First-principles data

| Formula | Symmetry | Theory | Atomic volume [A^3/atom] | observed |
|---|---|---|---|---|
| LaNi5Ge3 | Cmcm | r²SCAN | 14.8 | - |
| NaCr2H5 | I4mm | r²SCAN | 10.6 | - |
| orthorhombic Ni2Cd5O8 | Immm | r²SCAN+U | 12.5 | - |
| trigonal ordered In0.5Ga0.5Te | P-3m1 | r²SCAN | 34.6 | - |
| HfCrGe | Pnma | GGA-PBE | 16.3 | - |
| triclinic Be2Na6O5 | P-1 | GGA-PBE | 12.8 | - |
| lautite (CuAsS) | Pnma | r²SCAN | 19.2 | volume 19.37 Å³/atom (diffraction) |
| BiMnO3 | C2/c | GGA-PBE | 12.5 | - |